Q: What does r2SCAN+SOC give for Ag3Mg in P63/mmc, #194?
A: The volume per atom is 17.4 A^3/atom.
When Ag3Mg (Pm-3m) is measured, the volume is 17.34 Å³/atom (diffraction).

Task: estimate the PET-OMAD-S+D3(BJ) (machine-learned potential) result for CuPt-ordered In2PAs in R3m.
Answer: volume per atom 26.0 A^3/atom

Task: estimate the PBEsol result for Cd3ZnSSe3 in Cm.
Answer: volume per atom 25.8 A^3/atom

Task: estimate the PBE+U result for WFe2Sr3O9 in P63/mmc, #194.
Answer: volume per atom 13.1 A^3/atom

Task: estimate the MS2 result for greenockite (cadmium(II) sulfide).
Answer: volume per atom 25.3 A^3/atom
As measured, it has a volume of 25.12 Å³/atom (diffraction).

Task: estimate the PBE+D3(BJ) result for In4PAs3 in Pm.
Answer: volume per atom 28.3 A^3/atom

Task: estimate the LDA result for LuSi2NbO8 in I-4m2 (+1.5% biaxial strain in the (001) plane).
Answer: volume per atom 10.8 A^3/atom

Task: estimate the SevenNet-l3i5+D3(BJ) (machine-learned potential) result for W4SeS7 in R3m (+0.5% biaxial strain in the (0001) plane).
Answer: volume per atom 17.7 A^3/atom

Q: What does vdW-DF-cx give for ordered InP0.8As0.2 in R3m, #160?
A: The volume per atom is 26.8 A^3/atom.

Q: What does PBEsol give for ordered GaP0.25As0.75 in Amm2, #38?
A: The volume per atom is 22.0 A^3/atom.

Task: estimate the r2SCAN result for ReW3 in Immm, #71 (uniaxially strained by -0.8% along [010]).
Answer: volume per atom 15.6 A^3/atom

Q: What does SevenNet-0 (machine-learned potential) give for tetragonal lead titanium oxide (uniaxially strained by -0.75% along [001])?
A: The volume per atom is 14.2 A^3/atom.
As measured, unstrained PbTiO3 (P4mm) has a volume of 12.63 Å³/atom (diffraction).